Calculated properties

InPb (space group I41md) / DFT (r2SCAN) / energy of formation: 0.03 eV per atom [expt.: InPb (alloy, Fm-3m): formation enthalpy = 2.594 kJ/mol (315 K, liquid tin solution calorimetry)]
orthorhombic LaLuWB6 (space group Pbam), (231) slab / DFT (r2SCAN) / surface energy: 2.15 J/m²
hexagonal Sc3Al3C2O5 (space group P63/mmc) / r2SCAN+rVV10 / density: 3.69 g/cm³ / energy above competing phases: 20 meV/atom / cohesive energy: 6.71 eV/atom
orthorhombic rhodium diphosphide (space group Pbca) / DFT (r2SCAN) / shear modulus: 121 GPa / Young's modulus: 296 GPa
orthorhombic LiAu2Tl (space group Cmcm) / DFT (r2SCAN) / density: 11.78 g/cm³ / cohesive energy: 2.86 eV/atom / states at Fermi level: 0.329 per eV per atom
LiLa2VO6 (space group C2), temperature: 300 / DFT (r2SCAN) / lattice thermal conductivity along c at 300 K by the Boltzmann equation in r2SCAN: 6.04 W/(m K)
tetragonal MgSnSb2 (space group I-42d), temperature: 900, bands: hse06, carriers: electrons, doping: 19 / r2SCAN's bands fitted to HSE06's (with spin-orbit coupling) / band gap of the bands used, in HSE06 with spin-orbit coupling: 0.81 eV
orthorhombic BeVF4 (space group Cmcm) / r2SCAN+rVV10 / largest atomic moment: 2.24 μB / magnetisation: 0.00 T / lead of parallel spins over the best other order: -17 meV per magnetic atom
monoclinic Nb2PdTe6 (space group C2/m) / r2SCAN+rVV10 / calculated band gap: 0.00 eV
rutile hafnium dioxide, temperature: 300 / hybrid DFT (HSE06) / lattice thermal conductivity in its best direction at 300 K by the Boltzmann equation in HSE06: 36.42 W/(m K) / mean lattice thermal conductivity with one isotope of each element at 300 K by the Boltzmann equation in HSE06: 27.95 W/(m K) / share of the heat-carrying phonons' scattering that is by four-phonon collisions at 300 K by the Boltzmann equation in HSE06: 4.9 % / free path beyond which half of the heat is carried at 300 K by the Boltzmann equation in HSE06: 59.8 nm / lattice thermal conductivity along a at 300 K by the Boltzmann equation in HSE06: 23.47 W/(m K) / lattice thermal conductivity along b at 300 K by the Boltzmann equation in HSE06: 23.47 W/(m K) [expt.: HfO2 (phase not stated): thermal conductivity = 1.67 W/(m K) (311 K)]
Li2Ti3Pd2AuInAl2 (space group P3m1) / B3LYP / energy of formation: -0.50 eV per atom
rhombohedral Hf2Ta4V7 (space group R-3m) / DFT (r2SCAN) / density: 11.44 g/cm³ / energy above competing phases: 98 meV/atom / cohesive energy: 5.93 eV/atom / states at Fermi level: 1.31 per eV per atom
Mg6NiO8 (space group Fm-3m) / r2SCAN+U / shear modulus: 116 GPa / Young's modulus: 279 GPa
trigonal CuPS (space group P31), (2-1-11) slab / r2SCAN+rVV10 (remark: may be polar) / surface energy: 0.76 J/m²
tetragonal Ti4NbCN4 (space group I4/mmm) / DFT (r2SCAN) / energy of formation: -1.64 eV per atom
cubic Ru2TaIn (space group Fm-3m), temperature: 300 / r2SCAN+rVV10 / share of the heat-carrying phonons' scattering that is by four-phonon collisions at 300 K by the Boltzmann equation in r2SCAN: 5.7 % / free path beyond which half of the heat is carried at 300 K by the Boltzmann equation in r2SCAN: 45.3 nm